First-principles data

r²SCAN+DMFT at 600 K with no U on the anions and a fixed double counting run on Fe3Ga2Te3 (space group P-3m1), double counting: fixed, bands: r2scan, kelvin: 600, wavelength: 5000 finished: paramagnet's gap in DMFT's optics = 0.0 eV, reflectance at 5000 nm by DMFT = 67 %, absorption coefficient at 5000 nm by DMFT = 14.2 per μm, weight of the conductivity under 0.5 eV by DMFT, as a share of the bands' = 69 %, solar absorptance of a flat surface by DMFT = 60 %, daylight transmittance of a metal's 10 nm film by DMFT = 43 %
r²SCAN+rVV10 run on CO2 (space group R-3m, no. 166) finished: bulk modulus = 11 GPa [experiment: CO2 (Pa-3): bulk modulus 8 GPa (from measured speeds of sound)]
r²SCAN run on Tl3In3Se2S4 (space group C2/m), (10-1) surface finished: surface energy = 0.25 J/m²
PBEsol run on YCa2C6 (space group I4/mmm, no. 139) finished: bulk modulus = 81 GPa
r²SCAN run on MgSr2TeO6 (space group C2/m, no. 12) finished: net magnetic moment = 0.00 μB per atom
r²SCANh run on MoHgBa2O6 (space group I4/m, no. 87) finished: static dielectric constant = 49.2
HSE06 run on SrHfGeO5 (space group C2/c) finished: calculated least direct gap = 5.47 eV, calculated band gap with spin-orbit coupling = 5.46 eV
r²SCAN run on β-HfB2O5(011) surface finished: ionization potential = 7.33 eV
PBE0 run on Ba2SiO3CN2 (space group R-3c, no. 167), no spin finished: volume = 18.6 Å³ per atom
r²SCAN+U run on HfNiLi2O4 (space group P2/m, no. 10) finished: net magnetic moment = 0.00 μB per atom
r²SCAN run on MoGa2O6 (space group P4_2/mnm, no. 136) finished: volume = 10.3 Å³ per atom
r²SCAN run on Al5CuW8 (space group P4/mmm, no. 123) finished: formation energy = -0.01 eV per atom
Boltzmann equation in r²SCAN run on Ta9Ir8AuGa2Ge7 (space group I-4m2), temperature: 300 finished: mean lattice thermal conductivity in r2SCAN at 300 K = 23.0 W/(m K), mean width of the phonons, as a share of their frequency, at 300 K by the Boltzmann equation in r2SCAN = 0.24 %
r²SCAN run on Ti3ON(0001) surface (space group R-3, no. 148) finished: surface energy = 2.12 J/m²
phonons alone in r²SCAN, at 300 K run on Pd2B (space group Pbcn, no. 60), spin-orbit: if heavy finished: phonon-limited resistivity at 300 K in r2SCAN, with any correction for spin-orbit coupling = 14.56 μΩ cm, mean free path of electrons at 300 K in r2SCAN, with any correction for spin-orbit coupling = 10.2 nm
r²SCANh run on BaCd(O2)2 (space group I41/a) finished: net magnetic moment = 0.00 μB per atom
HSE06 run on Rb3PO4 (space group Pnma, no. 62) finished: calculated band gap = 5.42 eV
r²SCAN+rVV10 run on ZrTeSe2 (space group Pnma, no. 62) finished: shear modulus = 24 GPa, Young's modulus = 58 GPa
r²SCAN run on MgNbN2 (space group P63/mmc) finished: formation energy = -1.25 eV per atom
PBEsol run on Zr2NbC3 (space group P63/mmc) finished: shear modulus = 158 GPa, Young's modulus = 396 GPa
r²SCAN run on hexagonal HfB2 finished: volume = 9.9 Å³ per atom [experiment: volume 9.90 Å³/atom (diffraction)]
r²SCAN run on NaAlSi6OC4N14(10-1) surface (space group P2_1, no. 4) finished: surface energy = 1.30 J/m²
DD-r²SCANH with spin-orbit coupling run on BiSnRb (space group C222_1, no. 20) finished: calculated band gap = 1.20 eV
r²SCAN+rVV10 run on Al2ZnGeSb4 (space group P222_1, no. 17) finished: bulk modulus = 56 GPa
r²SCAN+rVV10 run on Mg2GeS4 (space group Fd-3m, no. 227) finished: net magnetic moment = 0.00 μB per atom
Boltzmann equation in r²SCAN, with Cu's mass set to 20 run on WAlZnCuN4 (space group I-4, no. 82), temperature: 300, mass of: Cu, mass: 20.0 finished: share of the lattice thermal conductivity that is tunnelling between modes at 300 K by the Boltzmann equation in r2SCAN, with one element's mass changed = 0.72 %, share of the heat-carrying phonons' scattering that is by four-phonon collisions at 300 K by the Boltzmann equation in r2SCAN, with one element's mass changed = 9.6 %, free path beyond which half of the heat is carried at 300 K by the Boltzmann equation in r2SCAN, with one element's mass changed = 175.6 nm, lattice thermal conductivity along a at 300 K by the Boltzmann equation in r2SCAN, with one element's mass changed = 18.32 W/(m K), lattice thermal conductivity along b at 300 K by the Boltzmann equation in r2SCAN, with one element's mass changed = 18.32 W/(m K), lattice thermal conductivity along c at 300 K by the Boltzmann equation in r2SCAN, with one element's mass changed = 27.26 W/(m K)
r²SCAN+U run on Ti3O4 (space group I4_1md, no. 109) finished: largest atomic moment = 0.97 μB, magnetisation = 0.00 T, lead of parallel spins over the best other order = -44 meV per magnetic atom
r²SCAN+rVV10 run on HfTe4 (space group P4/mcc, no. 124) finished: density = 7.31 g/cm³, energy above competing phases = 20 meV/atom, cohesive energy = 3.92 eV/atom, states at Fermi level = 0.20 per eV per atom
PBEsol run on MoSc7N8 (space group P4/mmm, no. 123) finished: net magnetic moment = 0.00 μB per atom
HSE06 run on Ti3Ga3Na4O12I (space group P-43n, no. 218) finished: calculated band gap = 5.08 eV
r²SCAN+U run on Ta4Na2O11 (space group R-3c, no. 167), no spin finished: bulk modulus = 166 GPa
r²SCAN run on Cu3Mn (space group P4/mmm, no. 123) finished: net magnetic moment = 0.00 μB per atom